| compound | space group | case | method | remark | result | measured |
|---|---|---|---|---|---|---|
| Cd5HgS3Se3 | P3m1 | - | r2SCAN+D3(BJ) | - | atomic volume 26.9 A^3/atom | - |
| delta-WN | - | - | DFT-r2SCAN | - | atomic volume 10.2 A^3/atom | volume 10.23 Å³/atom (diffraction) |
| Au3Mg4 | I4/mmm | - | PET-OMat-S (machine-learned potential) | - | atomic volume 18.9 A^3/atom | - |
| In₅GaP₄Sb₂ | Pmm2, No. 25 | - | DFT-r2SCAN | - | calculated electronic band gap 0.21 eV | - |
| SiTa | I4̄m2, No. 119 | - | PET-OMat-S (machine-learned potential) | - | ΔH_f 0.14 eV per atom | - |
| MgZr₃Ir₂NiIn₂ | Amm2, No. 38 | - | DFT-PBEsol | - | ΔH_f -0.58 eV per atom | - |
| PbSe | I4/mmm, No. 139 | - | SCAN | - | calculated E_g (direct) 1.337 eV | PbSe (rocksalt, Fm-3m): smallest direct gap 0.29 eV (300 K) |
| LaLi₃Al₂ | P6/mmm, No. 191 | - | DFT-PBEsol | - | electronic DOS in a window of about ±0.2 eV centered on the Fermi energy 0.717 states/eV per atom | - |
| C16H8N2 | P-1 | - | r2SCAN+D3(BJ) | - | hole effective mass m_h* harmonically averaged over directions 2.962 m₀ | - |
| Na₂ScInCl₆ | R3, No. 146 | +2.25% uniaxial strain along [1-100], other dimensions held | DFT-r2SCAN | doubtful | electron effective mass m* 5.31 m₀ | - |
| MgAl2SnO6 | P-3m1 | at 6 GPa | HSE06+D3 | - | atomic volume 10.4 A^3/atom | - |
| TiMoIr₂Co₄ | Cmmm, No. 65 | - | DFT-PBEsol | - | electronic DOS in a window of about ±0.2 eV centered on the Fermi energy 0.732 states/eV per atom | - |